Simulation summary

According to vdW-DF-C09, cubic CsSbN$_{2}$ [Fd$\bar{3}$m, #227] (under an applied pressure of 4 GPa) has a volume of 21.8 Å³/atom.

At the DFT (r2SCAN) level, PbCN2 [P63/mmc] shows a volume of 17.4 Å³/atom. When PbCN2 (Pna21) is measured, the volume is 15.75 Å³/atom (diffraction).

At the DFT-PBEsol level, cubic MnAl$_{12}$ [Im$\bar{3}$, #204] shows a volume of 15.7 Å³/atom.

At the rSCAN level, tetragonal HfTiGe$_{2}$O$_{8}$ [I$\bar{4}$, #82] (-1.6% (001) biaxial strain) shows a volume of 9.7 Å³/atom.

According to DFT-PBEsol, PdAuGa2 [P4/mmm] has a volume of 15.4 Å³/atom.

According to MACE-MPA-0 (machine-learned potential), orthorhombic CaPb$_{2}$Te$_{3}$ [Immm, #71] has a volume of 34.8 Å³/atom.

At the OFR2 level, hexagonal TiIrGe [P$\bar{6}$m2, #187] shows a volume of 14.8 Å³/atom.

According to r2SCAN+rVV10, tetragonal TiB (titanium monoboride) [I4$_{1}$/amd, #141] has a volume of 10.5 Å³/atom. In experiments on TiB (Pnma), the volume is 10.67 Å³/atom (diffraction).

According to MACE-MPA-0 (machine-learned potential), tetragonal Ir$_{3}$Pt$_{2}$Al$_{5}$ [P4/mmm, #123] (-1% (001) biaxial strain) has a volume of 14.0 Å³/atom.

According to DFT-PBEsol, tetragonal Cr$_{8}$Co [I4/mmm, #139] has a volume of 11.1 Å³/atom.

At the hybrid DFT (HSE06) level, monoclinic NiPd$_{2}$CuSn$_{4}$ [C2/m, #12] (uniaxial strain ∥ [001]: -1.2%) shows a volume of 18.9 Å³/atom.

According to DFT-PBEsol, tetragonal MnPd$_{9}$Au$_{2}$ [P4/mmm, #123] has a volume of 14.8 Å³/atom.